1. stage-1 LiC6: r²SCAN atomic volume 8.4 Å^3/atom
2. MoSi2-type Ti2Zn: PBE atomic volume 16.5 Å^3/atom
3. CuBiSCl2 [#63]: PBE atomic volume 22.6 Å^3/atom; vs measured: volume 21.81 Å³/atom (diffraction)
4. WTiNbVO8 [#6]: PBEsol atomic volume 10.8 Å^3/atom